DFT results

[PBEsol] MgPbSSe [R3m]: bulk modulus = 62 GPa
[PET-OMat-S (machine-learned potential)] Co5AuSn2 [Amm2]: bulk modulus = 139 GPa
[PBE+D3(BJ)] NbS2 (niobium disulfide) [P-3m1]: bulk modulus = 53 GPa; vs measured: NbS2 (3-layer polytype, R3m): bulk modulus 57 GPa (powder X-ray diffraction in a diamond anvil cell to 14 GPa)
[PBEsol] Cs2PdC2 [P-3m1]: bulk modulus = 33 GPa
[PBE] SrCaNCl [R3m]: bulk modulus = 52 GPa
[PET-OMat-S+D3(BJ) (machine-learned potential)] Cd2ZnSeTe2 [P3m1]: bulk modulus = 45 GPa
[GFN1-xTB (tight binding)] FeB3N4 [P-6m2]: bulk modulus = 125 GPa
[PBEsol] CoTiCu2 [Pmmm]: bulk modulus = 180 GPa
[PW91] ordered Si0.5Ge0.5 [P63/mmc]: bulk modulus = 71 GPa
[PET-OMat-S (machine-learned potential)] ScAuP [P-62m]: bulk modulus = 106 GPa
[MACE-MPA-0 (machine-learned potential)] In5AlP4As2 [P3m1]: bulk modulus = 63 GPa